Task: estimate the DFT (LDA) result for MgO (Fm-3m) (-0.8% uniaxial strain along [111]) (remark: without LO-TO splitting).
Answer: top optical phonon 421 cm⁻¹
When unstrained MgO (rocksalt, Fm-3m) is measured, the highest zone-centre phonon is 396 cm⁻¹ (single crystal, 300 K, infrared spectroscopic ellipsometry).

Task: estimate the DFT-PBE result for half-Heusler LuNiBi ((001) biaxial strain, ε = -1.5%) (remark: without LO-TO splitting).
Answer: top optical phonon 178 cm⁻¹

Q: What does DFT-PBE give for AgInPCl (P3m1) ((10-10) biaxial strain, ε = +1.5%) (remark: without LO-TO splitting)?
A: The top optical phonon is 313 cm⁻¹.

Q: What does GFN1-xTB (tight binding) give for a sheet of silicon (Si) (remark: without LO-TO splitting)?
A: The top optical phonon is 584 cm⁻¹.